At the hybrid DFT (HSE06) level, Ta2Ni3Ge (P63/mmc) (remark: doubtful: it includes the strain energy of another functional's geometry) shows a formation energy per atom of -0.28 eV atom⁻¹.

At the DFT (PBEsol) level, a vanadium-on-Ta substitution in Ta$_{2}$CrMn$_{3}$ (R-3m) (1 in every 8 substituted) shows a D(E) averaged from about 0.4 eV below to about 0.4 eV above E$_{F}$ of 1.294 states/eV per atom, a spin polarisation in the vicinity of the Fermi level of 7.85 %, a net μ$_{spin}$ per cell of 9.321 μ_B and a maximum spin magnetic moment on a single atom of 0.777 μ_B.

At the hybrid DFT (HSE06) level, Si$_\text{Ga}$ (next to 1 In, 1 S and 2 Se) in a sheet of InGa$_{3}$Se$_{3}$S (1 in every 12 substituted) shows a calculated largest gap near E$_{F}$ of 2.401 eV and a calculated HOMO-LUMO gap of 0.000 eV.

According to DFT (r2SCAN), V$_\text{Na}^{0}$ in RbNaMg$_{2}$P$_{2}$ (P4mm) (24-atom supercell, referenced to the pure elements) has a formation energy of 1.76 eV.

According to hybrid DFT (HSE06), the (11-20) surface of CsRbLa2O4 (P-6m2) (7.4 Å film) has an ionization potential (IP) of 3.39 eV.

According to MACE-MPA-0 (machine-learned potential), the (001) surface plane of Na$_{4}$UO$_{5}$ (I4/m) (slab thickness = 9.2 Å) has a surface energy σ of 0.53 J/m².

At the HISS level, the (0001) surface plane of Ta$_{5}$Mo$_{2}$ (R-3m) (slab thickness = 6.5 Å) shows a work function of 3.59 eV.

At the hybrid DFT (HSE06) level, the (001) surface of CuWO4 (P21/c) (5.3 Å film) (remark: not the ground state) shows a CBM depth below vacuum of 5.25 eV.

At the DFT (PBEsol) level, Sr$_{4}$TiCoO$_{8}$ (Cmmm) shows a spin polarisation in the vicinity of the Fermi level of -68.30 % and a maximum spin magnetic moment on a single atom of 0.701 μ_B.

At the DFT (PBEsol) level, Hf$_{3}$ZrCo$_{4}$Ni$_{4}$In$_{4}$ (P-43m) shows a cell volume per atom of 14.8 Å3/atom.

At the DFT (r2SCAN) level, the (100) surface of La3GeN (P4/mbm) (7.0 Å film) shows a D(E) averaged from about 0.2 eV below to about 0.2 eV above E$_{F}$ of 1.230 states/eV per atom.

At the DFT (r2SCAN) level, the (010) surface plane of BaWN$_{3}$ (C2/m) (slab thickness = 3.9 Å) shows an ionization potential (IP) of 2.92 eV.

According to optB88-vdW, V$_\text{Mg}^{0}$ in MgZrCu$_{4}$ (F-43m) (24-site supercell) has a D(E) averaged from about 0.4 eV below to about 0.4 eV above E$_{F}$ of 0.556 states/eV per atom.

According to HISS+SOC, the (010) surface plane of YScTe$_{3}$ (P2$_{1}$/m) (slab thickness = 4.2 Å) has a calculated band gap E$_{g}$ of 2.25 eV.

At the DFT (r2SCAN) level, AgZn$_{2}$MnS$_{4}$ (I-42m) shows a length of lattice vector a of 5.397 Å and a length of lattice vector c of 11.29 Å.

According to PET-OMAD-S (machine-learned potential), Te$_\text{Cu}$ in stannite-type copper zinc germanium selenide (1 in every 10 substituted) has a substitution energy E$_{sub}$ of 2.23 eV.

At the hybrid DFT (HSE06) level, Se substituting for S (site 2 of 3) in MgCd4S5 (I-4m2) (1 in 15) shows a calculated largest gap near E$_{F}$ of 2.383 eV and a calculated HOMO-LUMO gap of 2.383 eV.

According to DFT-LDA, Cd$_{8}$SeTe$_{7}$ (Pmm2) has a hole conductivity effective mass (directional harmonic mean) of 0.103 mₑ.

According to DFT (PBEsol), the (001) surface plane of Sr$_{3}$Au$_{2}$Sn$_{2}$ (C2/m) (slab thickness = 15.1 Å) has a D(E) averaged from about 0.2 eV below to about 0.2 eV above E$_{F}$ of 0.824 states/eV per atom.

At the hybrid DFT (HSE06) level, the (10-10) surface plane of NiRhF$_{6}$ (R-3) (slab thickness = 4.3 Å) (remark: doubtful: this k-mesh is coarse for a metal) shows an ionization potential (IP) of 8.38 eV.

According to BEEF-vdW, Cu$_\text{Ni}$ (next to 5 Ge, 3 Ni, 1 Pd and 1 Si) in Pd$_{4}$Ni$_{4}$Ge$_{5}$Si$_{3}$ (Pm) (1 in every 8 substituted) has a D(E) averaged from about 0.4 eV below to about 0.4 eV above E$_{F}$ of 0.321 states/eV per atom.

According to DFT (PBEsol), the (001) surface plane of indium (P4$_{1}$32) (slab thickness = 4.0 Å) has a work function of 4.15 eV. In the lab, In (I4/mmm) shows a work function of 4.12 eV.

According to DFT (PBEsol), the (010) surface of CdZn4Se4Te (Imm2) (6.2 Å film) has a surface energy σ of 0.40 J/m².

At the HSE06+D3 level, a nanosheet of HfZr$_{2}$S$_{6}$ (R-3) (number of layers: 2) shows a calculated band gap E$_{g}$ of 1.97 eV.